Computed values

PrRhSi (space group P4/nmm) was studied in DFT-r2SCAN (remark: doubtful: the cell isn't fully relaxed), where its magnetization M equals 0.8 μ_B/atom.

Co4In3Ni3 (space group P3m1) was studied in DFT-r2SCAN, where its E_f equals 0.4 eV/atom.

Measurements on Ga2Nb3 (P4/mbm) find a volume of 16.77 Å³/atom (diffraction). Within DFT (LDA), Ga2Nb3 (space group P4/mbm) is found to have an average volume per atom of 16 Å3/atom.

Within DFT-HSE06, V2IrCo (space group R-3m) (remark: not the ground state; doubtful) is found to have an E_f of -0.4 eV/atom.

Within MACE-MPA-0 (machine-learned potential), NiAg2Sr2O2Se2 (space group I4/mmm) is found to have an elastic constant C44 of 20.52 GPa, a ν_H of 0.240, an aggregate compressional wave velocity V_P of 3.515 km/s, a S-wave velocity of the polycrystalline material of 2.055 km/s and a Debye temperature from elastic wave velocities of 253.9 K.

ZrCu (space group Cm) (uniaxial strain ∥ [001]: -1.5%) was studied in SevenNet-l3i5 (machine-learned potential), where its average volume per atom equals 18 Å3/atom.

SrAsH (space group R3m) (+1.5% biaxial strain in the (0001) plane) was studied in WC, where its calculated min. direct gap equals 1.438 eV.

Al5P3As2 (space group C2) was studied in GFN1-xTB (tight binding), where its modulus of rigidity (Hill average) equals 34.72 GPa, its Hill-averaged Young's modulus equals 89.24 GPa, its ν_H equals 0.285, its calculated Vickers hardness (empirical relation) equals 5.243 GPa, its aggregate compressional wave velocity V_P equals 6.282 km/s and its S-wave velocity of the polycrystalline material equals 3.445 km/s.

Within SevenNet-0 (machine-learned potential), NaBiSTe (space group R3m) is found to have an E_f of -0.6 eV/atom.

Within DFT-r2SCAN, Mo2As2P (space group Amm2) is found to have a calculated band gap of 0.0 eV.

Mg2Ag3Cd3 (space group P-6m2) was studied in PET-OMAD-S (machine-learned potential) (remark: without LO-TO splitting), where its highest Γ-point phonon frequency equals 250 cm-1.

Within DFT-r2SCAN, ZnCd2Mg3S6 (space group P3m1) is found to have a m_h* (harmonic average over directions) of 0.648 m₀, a modulus of rigidity (Hill average) of 20.47 GPa, a Hill-averaged Young's modulus of 55.34 GPa, an elastic constant C11 of 90.08 GPa and an elastic constant C12 of 50.37 GPa.